Calculated properties

Task: estimate the rev-vdW-DF2 result for Pt₂SnZrSe₈ in No. 1 (-2% equibiaxial strain in (001)).
Answer: atomic volume 23.1 Å3/atom

Q: What does WC give for γ-Ti3O5 in C2/c?
A: The atomic volume is 10.5 Å3/atom.
As measured, it has a volume of 10.68 Å³/atom (300 K, diffraction).

Task: estimate the DFT (LDA) result for rhombohedral arsenic ([11̄00] axis strained uniaxially by +2%).
Answer: atomic volume 20.6 Å3/atom
As measured, unstrained As (R-3m) has a volume of 21.33 Å³/atom (78 K, diffraction).

Q: What does rev-vdW-DF2 give for SnO in I4/m?
A: The atomic volume is 21.8 Å3/atom.
Experimentally, SnO (P4/nmm) has a volume of 17.46 Å³/atom (diffraction).